Simulation summary

RPBE gives SnTiCa2O6 in P4/mmm a theoretical bandgap energy of 2.96 eV.
DFT (LDA) predicts that Ga3Te2S in I4/mmm (at 3 GPa) has a theoretical bandgap energy of 0.00 eV.
In the lab, unstrained AlN (2H, P63mc) shows a band gap of 6.2 eV (300 K). GW (G0W0 from LDA) predicts that wurtzite AlN (-2.4% biaxial strain in the (0001) plane, other dimensions held) has a theoretical bandgap energy of 6.69 eV.
rSCAN predicts that ordered NiGe0.25Si0.75 in Pmc2_1 has a theoretical bandgap energy of 0.00 eV.
DFT (PBE) predicts that ordered ZnS0.5Se0.25Te0.25 in P3m1 (P3m1 order with 10% unlike pairs) has a theoretical bandgap energy of 0.26 eV.
DFT (r2SCAN) predicts that Cd2CuMn in P4/mmm has a theoretical bandgap energy of 0.00 eV.
HSEsol gives ordered In0.5Ga0.5P0.5As0.5 in P3m1 a theoretical bandgap energy of 1.22 eV.
DFT (r2SCAN) gives Cd2Mg2S3Te in Pmmm a theoretical bandgap energy of 0.00 eV.
TPSS predicts that La2O2Se in P-3m1 (+2% uniaxial strain along [0001], other dimensions held) has a theoretical bandgap energy of 2.44 eV.
rSCAN predicts that rutile-type FeF2 (+2% biaxial strain in the (001) plane, other dimensions held) has a theoretical bandgap energy of 1.13 eV.
As measured, GaP0.5As0.5 (alloy, F-43m) has a band gap of 2.0 eV (300 K). GW (G0W0 from PBE) predicts that ordered GaP0.5As0.5 in P3m1 has a theoretical bandgap energy of 1.40 eV.
B3LYP predicts that InAlSb2 in P-4m2 (-1% biaxial strain in the (110) plane) has a theoretical bandgap energy of 1.67 eV.